Simulation summary

ZnPbSe₂ [P4/mmm, no. 123] was studied in rSCAN, where its calculated E_gap equals 0.0 eV. The neutral carbon interstitial in HfFeB₄ [Cmmm, no. 65] (24 atoms per supercell) was studied in PBEsol, where its average DOS within approximately ±0.4 eV of the Fermi level equals 0.361 states/eV per atom. Measurements on NiMn (Pm-3m) find a volume of 13.23 Å³/atom (diffraction). CsCl-type NiMn was studied in r2SCAN, where its volume equals 12 Å³/atom. A film, in (112̄0) orientation, of yttrium hypocarbide (Y₂C) (~7 Å thick, outermost Y replaced by Lu) was studied in r2SCAN+SOC, where its average DOS within approximately ±0.2 eV of the Fermi level equals 0.694 states/eV per atom. A neutral zinc vacancy (site 2 of 2) in MgHfRh₄Zn₂ [P4/mmm, no. 123] (32-atom supercell, elemental reference states) was studied in PET-OMat-S (machine-learned potential), where its E_f equals 2.6 eV. Within HSEsol, Fe₅Co₃B₈ [Pm, no. 6] is found to have an average DOS within approximately ±0.4 eV of the Fermi level of 0.248 states/eV per atom, a spin polarisation of the electronic states near the Fermi level of -25.04 % and a maximum site-projected spin moment of 2.730 Bohr magnetons. the (112̄0) Mg₂HgZnTe₄ surface [P3m1, no. 156] (9.0 Å thick layer) was studied in r2SCAN, where its electron affinity (EA) equals 3.7 eV. Within TASK, a neutral indium vacancy in WPt₉In₂ [P4/mmm, no. 123] (24 atoms per supercell) is found to have an average DOS within approximately ±0.4 eV of the Fermi level of 0.591 states/eV per atom.